Computed values

[r2SCAN+rVV10] NaC2O2 (space group P21/c, No. 14): atomic volume = 11.8 Å3/atom
[r2SCAN meta-GGA] UO2(SO4) (space group P4122, No. 91): atomic volume = 19.0 Å3/atom; vs measured: UO2(SO4) (P21/c): volume 15.08 Å³/atom (diffraction)
[r2SCAN meta-GGA] Rb2BiF5 (space group P4/mmm, No. 123): atomic volume = 24.2 Å3/atom
[r2SCAN+rVV10] Na4CuAgSb2 (space group C2/m): atomic volume = 24.8 Å3/atom
[r2SCAN meta-GGA] ThZnAsN (space group R-3m, No. 166): atomic volume = 19.2 Å3/atom
[r2SCAN+rVV10] Sr2C7P (space group P-1, No. 2): atomic volume = 15.4 Å3/atom
[r2SCAN meta-GGA] RbSnF3 (space group Pmmn, No. 59): atomic volume = 21.7 Å3/atom; vs measured: RbSnF3 (P21/c): volume 20.64 Å³/atom (296 K, diffraction)
[r2SCAN meta-GGA] Sm2ONCl (space group P3m1, No. 156): atomic volume = 19.0 Å3/atom
[r2SCAN meta-GGA] NaHg3 (space group Pm-3m, No. 221): atomic volume = 24.8 Å3/atom
[r2SCAN meta-GGA] Mg2RhH6 (space group I4/m, No. 87): atomic volume = 8.0 Å3/atom
[r2SCAN meta-GGA] CsNa4PbSb (space group R3m): atomic volume = 35.4 Å3/atom
[r2SCAN meta-GGA] Os2TiGe (space group Fm-3m, No. 225): atomic volume = 14.1 Å3/atom